DFT results

C₂₄H₄₈N₂O₂ (space group P-1, #2)
functional: DFT (r2SCAN)
electronic band gap at the r2SCAN level without SOC: 4.61 eV

K2NbBr2Cl4 (space group C2/m)
functional: r2SCAN+rVV10
theoretical Eg^dir: 0.20 eV

Cu₂MgS₄Ti (space group I-42m, #121)
functional: DFT (r2SCAN)
shortest Ti–S bond length: 2.29 Å
shortest Cu–S bond length: 2.30 Å
shortest Mg–S bond length: 2.45 Å

Ga₂I₄KTl (space group P2/m, #10)
functional: hybrid DFT (HSE06)
theoretical band gap: 2.38 eV

La2Pt2O5 (space group P42/m)
functional: hybrid DFT (HSE06)
theoretical Eg^dir: 3.28 eV
bandgap calculated with spin–orbit coupling (SOC): 3.02 eV
theoretical direct band gap with SOC: 3.02 eV

Br₅NpSn (space group P2₁/m, #11)
functional: hybrid DFT (HSE06)
theoretical Eg^dir: 2.88 eV

Ca₃O₆RhSc (space group R-3c, #167)
functional: DFT (r2SCAN)
principal component of the electric field gradient at the calcium site: -1.24 ×10²¹ V/m²
EFG asymmetry parameter η at the Ca site: 0.83
Ca quadrupolar coupling magnitude: 1.23 MHz
highest-frequency Ca NQR line: 0.243 MHz
principal component of the electric field gradient at the scandium site: -5.28 ×10²¹ V/m²
EFG asymmetry parameter η at the Sc site: 0.00

CsNpRbS₃ (space group C2/c, #15)
functional: r2SCAN+rVV10
effective mass of electrons: 9.40 m₀

Al₄MnY (space group Pmma, #51)
functional: DFT (r2SCAN)
principal component of the electric field gradient at the yttrium site: 4.86 ×10²¹ V/m²
EFG asymmetry parameter η at the Y site: 0.60
principal component of the electric field gradient at the manganese site: -0.82 ×10²¹ V/m²
EFG asymmetry parameter η at the Mn site: 0.84
Mn quadrupolar coupling magnitude: 6.56 MHz
highest-frequency Mn NQR line: 1.78 MHz

Se₄SnTl₄ (space group P2₁/c, #14)
functional: hybrid DFT (HSE06)
theoretical band gap: 1.65 eV
measured: band gap = 1.5 eV

MgMn3Pd6 (space group P-1)
functional: DFT (r2SCAN)
theoretical band gap: 0.00 eV

AgCeSb₂ (space group P4/nmm, #129)
functional: r2SCAN+rVV10
V/N: 25.6 Å^3/atom
measured: volume = 25.53 Å³/atom (diffraction)

ordered Mg₂RuGe₀.₅Si₀.₅ (space group P-6m2, #187)
functional: DFT (r2SCAN)
principal component of the electric field gradient at the germanium site: 17.8 ×10²¹ V/m²
EFG asymmetry parameter η at the Ge site: 0.00
Ge quadrupolar coupling magnitude: 84.5 MHz
highest-frequency Ge NQR line: 14.1 MHz
principal component of the electric field gradient at the silicon site: 6.81 ×10²¹ V/m²
EFG asymmetry parameter η at the Si site: 0.00

Ag₂O₄P (space group P-1, #2)
functional: hybrid DFT (HSE06)
highest Ag on-site moment magnitude within atom-centered spheres: 0.53 Bohr magnetons

Sc4NiGa (space group C2/c)
functional: DFT (r2SCAN)
DOS(EF): 0.87 per eV per atom

CaMgY₂ (space group P4mm, #99)
functional: DFT (r2SCAN)
ħω_p (intraband, unscreened): 2.40 eV
smallest principal Drude plasma energy ħω_p: 2.09 eV
lowest bulk plasmon energy: 10.70 eV
plasmonic figure of merit −ε′/ε″ at 633 nm: 0.24
absorptance averaged over the solar spectrum in the opaque limit: 41 %
light transmittance τv of a 10 nm layer: 32 %